First-principles data

MgZn2O3 [P3m1, no. 156], at the lattice parameters of CdZn2O3 / HSE / theoretical energy band gap 2.70 eV; vs observed: MgZn2O3 (alloy, P63mc): band gap 3.99 eV (film, optical transmission)
Zn3P2 [Pn-3m, no. 224], under an applied pressure of 12 GPa / GGA-PBE / theoretical energy band gap 0.00 eV; vs observed: Zn3P2 (tetragonal, P42/nmc) at ambient pressure: band gap 1.5 eV (direct)
Al4P3As [P-4m2] / GW (G₀W₀@PBEsol) / theoretical energy band gap 2.08 eV
Al2Ga6Te3Se3S2 [Pm], at 4.5 GPa / HSE06@PBE / theoretical energy band gap 1.12 eV